PBEsol gives MgYPdSi2 (space group F222) a calculated band gap of 0.0 eV. HISS+SOC gives CsK3AuCl3 (space group Pm-3m) (-1.5% biaxial strain in the (111) plane) a calculated band gap of 4.4 eV. HISS predicts that BeCd2Hg3Te6 (space group P3m1) has a calculated band gap of 1.0 eV. PBEsol gives In3BNP3 (space group Cm) a calculated band gap of 0.0 eV. MVS gives Hf4S5Te3 (space group Pm) (-0.8% uniaxial strain along [100]) a calculated band gap of 0.2 eV. r²SCAN predicts that SrBaO4 (space group C2) (on the lattice of SrCaO4) (remark: doubtful) has a calculated band gap of 3.2 eV. HSE06 predicts that In3AlP2Sb2 (space group P3m1) (on the lattice of Ga3AlP2Sb2) has a calculated band gap of 0.4 eV. SCAN0 predicts that CuCNS (space group P63mc) (-0.5% biaxial strain in the (10-10) plane) has a calculated band gap of 4.1 eV. As measured, unstrained CuCNS (P63mc) has a band gap of 3.6 eV. GW (G0W0 from r²SCAN) gives InGaS2Se (space group Cmc21) (-0.75% uniaxial strain along [010]) a calculated band gap of 2.6 eV. HSE06 predicts that Hg2MgSeTe2 (space group Imm2) (at 3 GPa) has a calculated band gap of 0.9 eV. HSE06 gives Ti5Re3 (space group P4/mmm) a calculated band gap of 0.0 eV. EV93 gives Sc2GaN3 (space group I4/mmm) (+1% biaxial strain in the (001) plane) a calculated band gap of 0.7 eV. HSE06 predicts that lead dichloride (space group P21/m) (+1.5% biaxial strain in the (100) plane, other dimensions held) has a calculated band gap of 4.4 eV. In experiments on PbCl2 (Pnma), the band gap is 4.86 eV (probably a direct gap, at an unstated temperature, from optical spectra, on microcrystals embedded in NaCl). HSE06 gives α-stannous sulfide (at 4.5 GPa) a calculated band gap of 0.8 eV. In the lab, SnS (Pnma) at ambient pressure shows a band gap of 1.06 eV (single crystal, XPS and inverse photoemission). LDA gives Cd3SSeTe (space group Imm2) a calculated band gap of 0.4 eV. HSE06 gives dititanium nitride (space group P-3m1) a calculated band gap of 0.0 eV. HSE06 predicts that Ca4PtPd (space group C2/m) has a calculated band gap of 0.0 eV. r²SCAN predicts that Mg2AgGaTe4 (space group I-42m) has a calculated band gap of 1.7 eV. r²SCAN gives HgBe3S2Se2 (space group Pmm2) (-0.8% biaxial strain in the (001) plane) a calculated band gap of 1.8 eV. HSE06 gives zinc monoselenide (space group R3m) a calculated band gap of 2.4 eV. Experimentally, ZnSe (zincblende, F-43m) has a band gap of 2.67 eV. OFR2 gives Zr3ScAg4 (space group I4mm) a calculated band gap of 0.0 eV. LDA (VWN) predicts that TiCu3 (space group P4/mmm) has a calculated band gap of 0.0 eV. r²SCAN0 predicts that SrHfO3 (space group Imma) has a calculated band gap of 6.8 eV. When SrHfO3 (cubic perovskite, Pm-3m) is measured, the band gap is 6.1 eV. B3LYP gives CaCdSn3O8 (space group Cm) a calculated band gap of 3.9 eV. HSE06 predicts that CsRbP2F8 (space group C2) has a calculated band gap of 5.9 eV. HSE06 gives LaMo2Si2N (space group I4/mmm) a calculated band gap of 0.0 eV. HSE06 predicts that SrLaPSe (space group R3m) (+0.8% biaxial strain in the (0001) plane) has a calculated band gap of 1.7 eV. HSE06 gives GeSi3 (space group P-4m2) (+2.4% uniaxial strain along [100], other dimensions held) a calculated band gap of 1.0 eV. HSE06 predicts that RbAgTe (space group P-6m2) (on the lattice of CsAgTe) has a calculated band gap of 1.1 eV. HSE06 gives Ti5Mo3 (space group Pmm2) a calculated band gap of 0.0 eV. Experiment gives Ti0.625Mo0.375 (alloy, bcc, Im-3m) a band gap of 0 eV (a metal, no gap). HISS predicts that Mg2YPd2 (space group I4/mmm) (on the lattice of Mg2YNi2) has a calculated band gap of 0.0 eV. HISS+SOC gives La2GaGe (space group Fm-3m) a calculated band gap of 0.0 eV.